Simulation summary

SevenNet-l3i5 (machine-learned potential) predicts that hexagonal Pd2Ge (P-62m) (remark: without LO-TO splitting) has a highest zone-center phonon frequency of 212 cm-1.

Experimentally, SiSe2 (Ibam) at ambient pressure has a volume of 28.28 Å³/atom (diffraction). r²SCAN+D3(BJ) gives orthorhombic silicon diselenide (pressure: 0.5 GPa) a volume of 27.0 Å³/atom.

BEEF-vdW gives CuGa3As2Te2 (P-4m2) (remark: without LO-TO splitting) a highest zone-center phonon frequency of 240 cm-1.

PET-OMat-S (machine-learned potential) gives RbBaAs (P63/mmc) a bulk modulus of 24 GPa.

PET-OMAD-S (machine-learned potential) gives Ca2AgSn (Fm-3m) a shear modulus (Hill average) of 15.42 GPa, a Young's modulus (Hill average) of 41.12 GPa, an elastic constant C11 of 46.53 GPa, an elastic constant C12 of 38.38 GPa, an elastic constant C44 of 34.29 GPa and a Poisson's ratio (Hill average) of 0.333.

PET-MAD-S 1.6 (machine-learned potential) gives Cu2GaBTeSe3 (P1) a bulk modulus of 69 GPa.

PET-OMat-S (machine-learned potential) gives MgCu2SnSSe3 (Cm) (remark: without LO-TO splitting) a highest zone-center phonon frequency of 317 cm-1.

SG4 gives CaCdOSe (P63mc) a volume of 20.6 Å³/atom.

TASK gives Ge6Se2Te3S (C2) a calculated band gap of 0.46 eV.

optB86b-vdW gives Ti2NiAl9 (P-1) a density of states within about 0.4 eV of the Fermi level of 0.478 states/eV per atom.

Experiment gives unstrained Lu (P63/mmc) a volume of 29.69 Å³/atom (diffraction). DFT (r2SCAN) gives hexagonal close-packed lutetium (+2% equibiaxial strain in (11-20)) a volume of 29.8 Å³/atom.

In experiments on InP (P63mc), the band gap is 1.42 eV (nanostructure, 300 K, photoluminescence). TASK gives wurtzite indium phosphide (P63mc) (-1.5% equibiaxial strain in (10-10)) a calculated band gap of 1.92 eV.

DFT (PBEsol) predicts that Sn8SSe6Te (Cmmm) (remark: without LO-TO splitting) has a highest zone-center phonon frequency of 165 cm-1.

DFT (PBEsol) gives Nb3Co4Zn (R-3m) (fixed Cr3Co4Zn cell) a lowest optical phonon at the zone centre (negative if imaginary) of 66.74 cm⁻¹.

DFT (r2SCAN) gives BiSbV2O8 (P2) (remark: doubtful) a hole mass (harmonic mean over directions) of 1.353 m_e.

GW (G0W0 from HSE06) gives Ga3AlNP3 (Pmm2) a calculated band gap of 1.86 eV.